Formula & Space group & Case & measured & Method & Volume [Å^3/atom] \\
\hline
orthorhombic PbZn3Se3Te & Pmm2, No. 25 & - & - & PET-OMAD-S (machine-learned potential) & 27.2 \\
rhombohedral Ag3AuSe2 & R32, No. 155 & -2% uniaxial strain parallel to [11-20] & unstrained Ag3AuSe2 (I4132): volume 20.62 Å³/atom (diffraction) & DFT-PBEsol & 21.2 \\
cubic Hf3ZrIr4As4 & P-43m, No. 215 & - & - & PET-OMAD-S (machine-learned potential) & 18.8 \\
orthorhombic AlGa3P4 & Amm2, No. 38 & - & - & PBEsol+D3(BJ) & 21.2 \\